Al3 B2 In1 Sb6 (#156)
functional: PET-OMat-S (machine-learned potential)
polycrystalline shear modulus in the Voigt-Reuss-Hill approximation: 26.23 GPa
Young's modulus E in the Hill approximation: 67.62 GPa
elastic stiffness constant C11: 83.81 GPa
elastic stiffness constant C12: 34.37 GPa
elastic stiffness constant C13: 32.04 GPa
elastic stiffness constant C33: 122.0 GPa

Hf2N2Se (P-3m1)
functional: RPA@r2SCAN
E − E(P63/mmc): 16.61 meV/atom

Ag1 K1 O2 (#47)
functional: hybrid DFT (HSE06)
unit-cell edge length a: 2.973 angstrom
length of lattice vector b: 3.668 angstrom
unit cell dimension c: 5.898 angstrom
volumetric mass density: 4.620 g/cc
mean distance to the closest neighbouring atom: 2.211 angstrom

Au8 Hf1 Sc1 Zn2 (#2), pressurized to 3 GPa
functional: DFT (r2SCAN)
maximum first-shell Zn–neighbour separation r_max: 3.305 angstrom
(V − V_0)/V_0: -2.056 %

defect stannite ZnGa2Se4 (I-42m)
functional: hybrid DFT (HSE06)
calculated band gap: 2.09 eV
experiment: band gap 2.44 eV (defective stannite, single crystal, 0 K, temperature-dependent optical absorption)

MgZn5Se2Te4 (P3m1)
functional: DFT (PBEsol)
electron band mass: 0.13 m₀

Zr3Ti3Ge2As (P-62m)
functional: DFT (PBEsol)
cell volume per atom: 17.5 Å³ per atom

Cd3 Hg2 S3 Se2 (#160)
functional: DFT (r2SCAN)
cell volume per atom: 27.0 Å³ per atom